Computed values

Zn5SeTe4 in R3m, (11-20) surface, 8.5 Å film; WC; ionisation energy: 5.36 eV
WMoTe$_{4}$, freestanding sheet; PW91; ionisation energy: 4.80 eV
trigonal SnGe$_{2}$SeTe$_{2}$ (11$\bar{2}$0) in P3m1, no. 156, t$_{film}$ = 8.4 Å; PW91; ionisation energy: 4.84 eV
trigonal MgCd$_{2}$Zn$_{3}$O$_{6}$ (10$\bar{1}$0) in P31m, no. 157, t$_{film}$ = 15.3 Å; GGA-PBE; ionisation energy: 5.74 eV
rhombohedral Sn$_{2}$SeTe (11$\bar{2}$0) in R$\bar{3}$m, no. 166, t$_{film}$ = 4.4 Å; GGA-PBE; ionisation energy: 4.77 eV
trigonal InGaNSb (11$\bar{2}$0) in P3m1, no. 156, t$_{film}$ = 7.7 Å; RPBE+D3; ionisation energy: 4.41 eV
TiSiC2 in P3m1, (11-20) surface, 4.9 Å film; HSE; ionisation energy: 4.63 eV
ilmenite-type MgSnO$_{3}$ (11$\bar{2}$0), t$_{film}$ = 10.5 Å; DFT-LDA; ionisation energy: 7.09 eV
rhombohedral CdZn$_{4}$Se$_{3}$Te$_{2}$ (11$\bar{2}$0) in R3m, no. 160, t$_{film}$ = 6.2 Å; optB88-vdW; ionisation energy: 5.54 eV
3R-WS$_{2}$ in R3m, no. 160, freestanding sheet, 1-layer; r2SCAN+rVV10; ionisation energy: 5.89 eV; vs experiment: WS2 (R3m): ionisation energy 5.74 eV (film, 1 layer)
monoclinic GeSiO$_{4}$ (001) in P2$_{1}$/c, no. 14, t$_{film}$ = 4.7 Å; PBEsol+D3(BJ); ionisation energy: 8.22 eV
ZrSSe in P3m1, sheet, 2 layers; r²SCAN (remark: doubtful); ionisation energy: 6.11 eV
monoclinic Cd$_{4}$SeTe$_{3}$ (010) in Cm, no. 8, t$_{film}$ = 6.9 Å; HSE06@PBE; ionisation energy: 6.00 eV
MgZnO2 in P3m1, (11-20) surface, 4.9 Å film; GGA-PBEsol; ionisation energy: 5.74 eV
rhombohedral Ba$_{2}$PCl (11$\bar{2}$0) in R$\bar{3}$m, no. 166, t$_{film}$ = 6.8 Å; HSE06@PBE; ionisation energy: 3.29 eV
rutile TiO$_{2}$ (100) in P4$_{2}$/mnm, no. 136, t$_{film}$ = 11.6 Å; HSE; ionisation energy: 8.65 eV; vs experiment: TiO2 (P42/mnm): ionisation energy 8.2 eV ((110) face)